Calculations on Rb4SeS5 (space group Cm) with DFT (r2SCAN) yield a ρ_calc of 3.108 g/cm³, an average nearest-neighbour interatomic distance of 2.631 Å, a unit-cell parameter a of 10.54 Å, a length of lattice vector b of 7.548 Å, a unit-cell parameter c of 7.805 Å and a conventional unit cell angle β of 90.52 degrees. Calculations on HfIrAuSn (space group I-4m2) with DFT (r2SCAN) yield a ρ_calc of 15.66 g/cm³, an average nearest-neighbour interatomic distance of 2.887 Å, a unit-cell parameter a of 4.441 Å, a unit-cell parameter c of 7.380 Å and an average distance from the Au site to its 12 nearest neighbors of 2.971 Å. Calculations on NbTi₃CN₃ (space group P3m1, trigonal) with DFT (r2SCAN) yield a ρ_calc of 5.866 g/cm³, an average nearest-neighbour interatomic distance of 2.167 Å, a unit-cell parameter a of 2.939 Å, a unit-cell parameter c of 11.00 Å and an average distance from the Ti site to its 6 nearest neighbors of 2.171 Å. With hybrid DFT (HSE06), we obtain for Li2ScBiTe4 (space group P2/m) a ρ_calc of 5.816 g/cm³, an average nearest-neighbour interatomic distance of 2.993 Å, a unit-cell parameter a of 7.429 Å, a length of lattice vector b of 4.259 Å, a unit-cell parameter c of 7.448 Å and a conventional unit cell angle β of 109.5 degrees. Calculations on Mo₃Zn (space group Pm3̄n, cubic) with DFT (r2SCAN) yield a ρ_calc of 9.804 g/cm³, an average nearest-neighbour interatomic distance of 2.537 Å, a unit-cell parameter a of 4.928 Å and an average distance from the Zn site to its 12 nearest neighbors of 2.755 Å. With DFT (r2SCAN), we obtain for SrCu₄Sb₂ (space group R3̄m, rhombohedral) a ρ_calc of 7.151 g/cm³, an average nearest-neighbour interatomic distance of 2.700 Å, a unit-cell parameter a of 4.345 Å, a unit-cell parameter c of 24.94 Å and an average distance from the Sb site to its 10 nearest neighbors of 2.893 Å. With DFT (r2SCAN), we obtain for half-Heusler TiPtGe (+0.75% uniaxial strain along [110]) a ρ_calc of 9.937 g/cm³, an average nearest-neighbour interatomic distance of 2.574 Å, a shortest bond length from Ge to its first coordination sphere of 2.574 Å, a longest Ge bond length in the first coordination shell of 2.581 Å and a strain averaged over the two transverse directions of -0.231 %. With DFT (r2SCAN), we obtain for ordered Mg₀.₅Cd₀.₅S (space group P4/mmm, tetragonal) a ρ_calc of 4.355 g/cm³, an average nearest-neighbour interatomic distance of 2.674 Å, a unit-cell parameter a of 3.782 Å, a unit-cell parameter c of 5.355 Å and an average distance from the Mg site to its 6 nearest neighbors of 2.675 Å. With DFT (r2SCAN), we obtain for SrMgS4 (space group I222) a ρ_calc of 2.998 g/cm³, an average nearest-neighbour interatomic distance of 2.328 Å, a unit-cell parameter a of 5.154 Å, a length of lattice vector b of 6.758 Å, a unit-cell parameter c of 7.638 Å and a mean radius of the first coordination shell around the sulfur site of 2.113 Å. With DFT (r2SCAN), we obtain for Ti₂W₃C₂N₃ (space group P3m1, trigonal) a ρ_calc of 11.64 g/cm³, an average nearest-neighbour interatomic distance of 2.153 Å, a unit-cell parameter a of 2.893 Å, a unit-cell parameter c of 14.04 Å and an average distance from the Ti site to its 6 nearest neighbors of 2.214 Å. With DFT (r2SCAN), we obtain for In2GaAlAs4 (space group I-42m) a ρ_calc of 5.094 g/cm³, an average nearest-neighbour interatomic distance of 2.515 Å, a unit-cell parameter a of 5.875 Å, a unit-cell parameter c of 11.83 Å and an average distance from the As site to its 4 nearest neighbors of 2.551 Å. With DFT (r2SCAN), we obtain for Sr₂PI (space group P3̄m1, trigonal) a ρ_calc of 3.901 g/cm³, an average nearest-neighbour interatomic distance of 3.167 Å, a unit-cell parameter a of 4.450 Å, a unit-cell parameter c of 8.269 Å and an average distance from the Sr site to its 3 nearest neighbors of 3.015 Å. Calculations on Ga₇N₅As₂ (space group R3m, rhombohedral) with DFT (r2SCAN) yield a ρ_calc of 5.704 g/cm³, an average nearest-neighbour interatomic distance of 2.067 Å, a unit-cell parameter a of 3.230 Å, a unit-cell parameter c of 68.43 Å and an average distance from the N site to its 4 nearest neighbors of 1.965 Å. Calculations on Ca₃ZnO₄ (space group Pm, monoclinic) with DFT (r2SCAN) yield a ρ_calc of 3.413 g/cm³, an average nearest-neighbour interatomic distance of 2.141 Å, a unit-cell parameter a of 4.775 Å, a length of lattice vector b of 3.819 Å, a unit-cell parameter c of 6.660 Å and a conventional unit cell angle β of 90.09 degrees. With DFT (PBEsol), we obtain for B2 ScPt (space group Pm3̄m, cubic) a ρ_calc of 11.51 g/cm³, an average nearest-neighbour interatomic distance of 2.823 Å, a unit-cell parameter a of 3.260 Å and an average distance from the Pt site to its 8 nearest neighbors of 2.823 Å. Experimentally, it has a = 3.27 Å (diffraction). Calculations on Nb₂Se₅ (space group C2/m, monoclinic) with DFT (PBEsol) (remark: doubtful) yield a ρ_calc of 4.621 g/cm³, a length of lattice vector b of 4.796 Å and a unit-cell parameter c of 5.787 Å. With hybrid DFT (HSE06), we obtain for ZnCd3Sb8 (space group P1) a ρ_calc of 5.469 g/cm³, an average nearest-neighbour interatomic distance of 2.760 Å, a unit-cell parameter a of 6.135 Å, a length of lattice vector b of 6.152 Å, a unit-cell parameter c of 11.08 Å and a Zn–neighbour distance averaged over the 4 closest atoms of 2.707 Å. With DFT (r2SCAN), we obtain for Pd₅PtAg₂ (space group P2/m, monoclinic) a ρ_calc of 12.67 g/cm³, an average nearest-neighbour interatomic distance of 2.778 Å, a unit-cell parameter a of 4.807 Å, a length of lattice vector b of 2.789 Å, a unit-cell parameter c of 9.364 Å and a conventional unit cell angle β of 100.2 degrees. With DFT (r2SCAN), we obtain for SrPbSeO₆ (space group P312, trigonal) a ρ_calc of 6.050 g/cm³, an average nearest-neighbour interatomic distance of 1.935 Å, a unit-cell parameter a of 5.306 Å, a unit-cell parameter c of 5.289 Å and an average distance from the Se site to its 6 nearest neighbors of 1.815 Å. With DFT (r2SCAN), we obtain for BeCuP (space group P6₃mc, hexagonal) a ρ_calc of 4.229 g/cm³, an average nearest-neighbour interatomic distance of 2.166 Å, a unit-cell parameter a of 3.665 Å, a unit-cell parameter c of 6.989 Å and an average distance from the Be site to its 6 nearest neighbors of 2.289 Å. With DFT (PBEsol), we obtain for BaSrSn2Se6 (space group Amm2) a ρ_calc of 5.973 g/cm³, an average nearest-neighbour interatomic distance of 2.848 Å, a unit-cell parameter a of 10.76 Å, a length of lattice vector b of 4.122 Å, a unit-cell parameter c of 11.74 Å and an average distance from the Se site to its 2 nearest neighbors of 2.775 Å. With DFT (r2SCAN), we obtain for beryllium telluride (space group P4₂/mnm, tetragonal) a ρ_calc of 4.760 g/cm³, an average nearest-neighbour interatomic distance of 2.430 Å, a unit-cell parameter a of 6.888 Å, a unit-cell parameter c of 4.018 Å and a shortest interatomic distance involving Be of 2.430 Å. As measured, BeTe (F-43m) has a density of 5.09 g/cm³. Calculations on NbMoCuAl₃ (space group R3m, rhombohedral) with DFT (r2SCAN) yield a ρ_calc of 6.364 g/cm³, an average nearest-neighbour interatomic distance of 2.568 Å, a unit-cell parameter a of 5.078 Å, a unit-cell parameter c of 11.68 Å and an average distance from the Mo site to its 16 nearest neighbors of 2.951 Å. With DFT (PBEsol), we obtain for GdPdZn2Al (space group Imm2) a ρ_calc of 7.754 g/cm³, an average nearest-neighbour interatomic distance of 2.617 Å, a unit-cell parameter a of 3.922 Å, a length of lattice vector b of 4.085 Å, a unit-cell parameter c of 11.27 Å and an average distance from the Gd site to its 16 nearest neighbors of 3.274 Å. Calculations on Rb₃NaAuICl₂ (space group Pm, monoclinic) with DFT (r2SCAN) yield a ρ_calc of 3.768 g/cm³, an average nearest-neighbour interatomic distance of 3.196 Å, a unit-cell parameter a of 8.156 Å, a length of lattice vector b of 4.650 Å, a unit-cell parameter c of 8.323 Å and a conventional unit cell angle β of 109.7 degrees. Calculations on W₃Ti (space group Pm3̄n, cubic) with DFT (r2SCAN) yield a ρ_calc of 15.40 g/cm³, an average nearest-neighbour interatomic distance of 2.602 Å, a unit-cell parameter a of 5.056 Å and an average distance from the Ti site to its 12 nearest neighbors of 2.826 Å. Calculations on Na₂PbGeCl₆ (space group R3, rhombohedral) with hybrid DFT (HSE06) yield a ρ_calc of 2.977 g/cm³, an average nearest-neighbour interatomic distance of 2.600 Å, a unit-cell parameter a of 7.300 Å, a unit-cell parameter c of 19.53 Å and an average distance from the Na site to its 6 nearest neighbors of 2.847 Å. With DFT (r2SCAN), we obtain for GeS2 (space group Pna21) a ρ_calc of 3.158 g/cm³, an average nearest-neighbour interatomic distance of 2.220 Å, a unit-cell parameter a of 6.062 Å, a length of lattice vector b of 7.956 Å, a unit-cell parameter c of 5.965 Å and an average distance from the Ge site to its 4 nearest neighbors of 2.229 Å. When GeS2 (orthorhombic, Fdd2) is measured, the density is 3.01 g/cm³ (298 K). With DFT (PBEsol), we obtain for PrAuSn (space group P63mc) a ρ_calc of 10.49 g/cm³, an average nearest-neighbour interatomic distance of 2.891 Å, a unit-cell parameter a of 4.713 Å, a unit-cell parameter c of 7.513 Å and an average distance from the Sn site to its 3 nearest neighbors of 2.798 Å. Calculations on Y₃Zr₂TiN₆ (space group C2/m, monoclinic) with DFT (r2SCAN) yield a ρ_calc of 6.321 g/cm³, an average nearest-neighbour interatomic distance of 2.284 Å, a unit-cell parameter a of 5.694 Å, a length of lattice vector b of 9.858 Å, a unit-cell parameter c of 5.761 Å and a conventional unit cell angle β of 109.2 degrees. Calculations on Zr₃CN₂ (space group P3̄m1, trigonal) with DFT (r2SCAN) yield a ρ_calc of 6.993 g/cm³, an average nearest-neighbour interatomic distance of 2.296 Å, a unit-cell parameter a of 3.276 Å, a unit-cell parameter c of 8.012 Å and an average distance from the Zr site to its 6 nearest neighbors of 2.316 Å. With hybrid DFT (HSE06), we obtain for Zn₃Hg₃Se₂S₄ (space group Cm, monoclinic) a ρ_calc of 6.276 g/cm³, an average nearest-neighbour interatomic distance of 2.426 Å, a unit-cell parameter a of 15.09 Å, a length of lattice vector b of 4.059 Å, a unit-cell parameter c of 9.714 Å and a conventional unit cell angle β of 105.4 degrees.